First-principles data

[MACE-MPA-0 (machine-learned potential)] Y3ScIn4 (#123): volume = 26.0 Å³/atom
[DFT-PBEsol] Sr3ZnNb2O9 (#164): volume = 12.8 Å³/atom
[DFT-PBEsol] ordered ZnS0.6Se0.4 (#71): volume = 16.8 Å³/atom
[HISS] ordered Hf0.5Ti0.5Au (#12): volume = 18.3 Å³/atom
[r²SCAN+D3(BJ)-ATM] ZnInGa (#129): volume = 19.3 Å³/atom
[rVV10] ordered Sn0.5Ge0.5Te (#63) (remark: doubtful: it relaxed to a cell whose proportions differ from the given one's by over 8%): volume = 31.8 Å³/atom
[TM] Cs2PtTe2 (C2/m): volume = 37.3 Å³/atom
[PET-OMat-S (machine-learned potential)] Y4Sb3Bi (Pm-3m): volume = 30.4 Å³/atom
[DFT-PBEsol] Pu2Rh2In (#127): volume = 20.2 Å³/atom
[DFT-PBEsol] Sn3SiSe5O3 (#5): volume = 23.3 Å³/atom
[DFT-PBEsol] WCo5Al4 (P4/mmm): volume = 11.5 Å³/atom
[DFT-PBEsol] CaCu5-type YCo5: volume = 13.1 Å³/atom [observed: volume 14.06 Å³/atom (diffraction)]